With r2SCAN meta-GGA, we obtain for the (0001) facet of Au3 Ge3 Li10 Te2 [#160] a surface energy of 0.21 J/m^2.
Calculations on Ga4 Se4 Si1 [#82] with HSEsol (remark: without LO-TO splitting) yield an ω_max(Γ) of 411 1/cm.
Calculations on Br2 Hf4 N4 Sb1 [#166] with r2SCAN+rVV10 yield a theoretical density of 9.14 g/cm^3, a ΔE vs. competing phases of 41 meV atom⁻¹, an energy of cohesion of 6.45 eV per atom and a density of states at the Fermi level of 0.10 per eV per atom.
Calculations on C1 Ta3 [#167] with r2SCAN meta-GGA yield a net spin moment of 0.00 μB per atom.
Calculations on In1 N3 Y4 [#194] with r2SCAN meta-GGA yield a computed bandgap energy of 0.00 eV.
With r2SCANh, we obtain for Ge1 O6 Ti1 W1 [#1] an enthalpy of formation of -2.38 eV per atom.
Calculations on Ge3 Ni2 O8 [#12] with Boltzmann equation in r2SCAN+U (remark: without scattering by spins) yield a r2SCAN+U Boltzmann-transport phonon thermal conductivity anisotropy factor (highest/lowest direction) at T = 300 K of 1.69, a lowest directional κL at 300 K (r2SCAN+U, phonon BTE) of 13.66 W/mK and an average lattice thermal conductivity at 300 K from the Boltzmann transport equation with r2SCAN+U of 18.56 W/mK.
As measured, KSnSb (P63mc) has an optical gap of 0.54 eV (from a Tauc plot for an indirect gap, at an unstated temperature, by diffuse reflectance). With HSE06 hybrid DFT, we obtain for KSnSb [P63mc] a computed bandgap energy of 0.76 eV.
With r2SCAN meta-GGA, we obtain for Ag1 Ga1 Se4 Zn2 [#121] an ε_elec from r2SCAN of 7.07.
With r2SCAN's bands fitted to HSE06's (with spin-orbit coupling), we obtain for Al1 Au1 Sn1 Te4 [#82] (temperature: 600, bands: hse06, carriers: holes, doping: 19) a band gap used in the calculation (HSE06 with spin-orbit coupling) of 0.57 eV.
Calculations on Be1 Te2 Zn1 [#115] with r2SCAN+rVV10 yield an enthalpy of formation of -0.48 eV per atom.
With HSE06 hybrid DFT, we obtain for InGe2As [Pmn21] a computed direct band gap of 0.40 eV.
Calculations on the (201) facet of B2 Co1 Nb2 [#127] with r2SCAN meta-GGA yield an electron work function of 4.48 eV.
Calculations on Cs2KSc(BO3)2 [P21] with r2SCAN meta-GGA yield a volume of 18.3 A^3/atom.
Calculations on Ba2 Bi1 H2 [#139] with GGA-PBEsol yield a net spin moment of 0.00 μB per atom.
With the Boltzmann equation for a metal (on r2SCAN's electron-phonon coupling, with PBEsol's spin-orbit correction), we obtain for Al1 B2 Re1 Tc1 [#63] (spin-orbit: if heavy) a phonon contribution to the electrical resistivity at 300 K at the r2SCAN level, with any spin-orbit coupling (SOC) correction included of 50.40 μΩ cm, a minimum over directions of the phonon-limited resistivity ρ at 300 K (r2SCAN, with SOC correction if any) of 35.58 μΩ cm, a resistivity along the most resistive direction divided by that along the least resistive (r²SCAN, any spin-orbit correction included) of 2.23, an electron λ_mfp (300 K, r2SCAN, any SOC correction applied) of 3.3 nm, a Drude relaxation time at 300 K (r2SCAN, with any spin-orbit correction) of 6.1 fs and a 300 K resistivity of 8-nm-wide square nanowires from r2SCAN, corrected for spin-orbit interaction where applicable of 46.3 μΩ cm.
Calculations on Cd1 Ge1 Pb2 Te4 [#166] (start: r²SCAN, carriers: holes) with G0W0 from r2SCAN, with spin-orbit coupling where it matters, averaged at 300 K, over all directions yield an average effective mass of holes in one-shot GW of 0.36 m₀.
Calculations on CaNi4O8 [P21/m] with r2SCAN+U yield a volume of 10.2 A^3/atom.
Calculations on Ba6Sr4Mg2Ga2OsTa2W3O30 [Immm] with r2SCAN+U yield a theoretical density of 7.60 g/cm^3 and a ΔE vs. competing phases of 49 meV atom⁻¹.
With G0W0 from r2SCAN, with spin-orbit coupling where it matters, at 300 K, we obtain for RaZrO3 [Pm-3m] a valence-band density of states mass from G₀W₀ of 6.98 m₀.
With r2SCAN meta-GGA, we obtain for Bi3 Fe1 Mn5 Sb3 [#146] a volume of 22.5 A^3/atom.
Calculations on BaLaAlO4 [P212121] (temperature: 600) with Boltzmann equation in PET-MAD, on a structure that the potential relaxed and DFT didn't yield a proportion of lattice thermal conductivity due to interband phonon tunnelling at 600 K (Boltzmann transport, machine-learned interatomic potential) of 42.23 %, a relative contribution of four-phonon processes to the scattering of heat-carrying modes at 600 K, from the Boltzmann transport equation with a machine-learned potential of 8.7 %, a thermal-conductivity-weighted median phonon mean free path at 600 K from the BTE with a machine-learning interatomic potential of 7.0 nm, a κ_lat (a axis, 600 K, MLIP-BTE) of 1.30 W/mK, a lattice thermal conductivity along the b axis at 600 K from the Boltzmann transport equation with a machine-learning potential of 1.34 W/mK and a c-axis phonon thermal conductivity κph at T = 600 K (Boltzmann transport equation, MLFF) of 1.18 W/mK.
With phonons at Γ and the response to a field (r2SCAN+rVV10), we obtain for Na2AgBi [Cmcm] (temperature: 600, bands: hse06, carriers: electrons, doping: 19) a static dielectric constant εs (AMSET input) of 18.5 and an effective polar optical phonon energy ħω_po of 18 meV.
With HSE06 hybrid DFT, we obtain for SrCaCoN2 [C2/m] a computed bandgap energy of 1.85 eV.
With r2SCAN+U, we obtain for Cd1 Cu1 O6 Pt2 [#65] (temperature: 300) (remark: without scattering by spins) a maximum directional κL at 300 K from the r2SCAN+U phonon Boltzmann transport equation of 50.76 W/mK, a r2SCAN+U BTE mean phonon thermal conductivity at 300 K neglecting phonon-isotope scattering of 34.57 W/mK, a lattice thermal conductivity along the a axis at 300 K from the Boltzmann transport equation with r2SCAN+U of 28.11 W/mK, a κ_lat,b (300 K, BTE, r²SCAN+U) of 21.98 W/mK and a r²SCAN+U Boltzmann transport lattice thermal conductivity κ_lat along [001] at 300 K of 50.76 W/mK.
With r2SCAN+rVV10, we obtain for Be1 Mg1 Se2 [#160] a volume of 21.4 A^3/atom.
Calculations on Ba1 Cu2 K1 Sb2 [#99] with r2SCAN+rVV10 yield an enthalpy of formation of -0.49 eV per atom.
With HSE06 hybrid DFT, we obtain for antiperovskite Ca3SnO [#221] a computed bandgap energy of 0.37 eV.
With r2SCAN meta-GGA, we obtain for Ta2Nb2V7Ge [P-3m1] a theoretical density of 9.03 g/cm^3, a ΔE vs. competing phases of -2 meV atom⁻¹, an energy of cohesion of 5.67 eV per atom and a density of states at the Fermi level of 0.84 per eV per atom.
With HSE06 hybrid DFT, we obtain for Sn1 Te3 Zr1 [#62] a volume of 34.3 A^3/atom.
Calculations on Ga3GeSbAs2 [Pmn21] with r2SCAN+rVV10 yield a B0 of 68 GPa.
Calculations on Be1 Cd1 Se2 [#122] (carriers: holes) with full matrix elements in PBEsol, on HSE06's bands yield a mobility of holes computed using the full matrix elements of 61 cm² V⁻¹ s⁻¹.